Computed values

In the lab, ZnTe (P63mc) shows a band gap of 2.3 eV (nanostructure, micro-photoluminescence of single nanowires at room temperature). WC predicts that wurtzite ZnTe [#186] (P = 4 GPa) has a calculated E$_{gap}$ of 1.84 eV.

RPBE gives hexagonal BNbC$_{2}$ [#186] an enthalpy of formation of 0.48 eV per atom.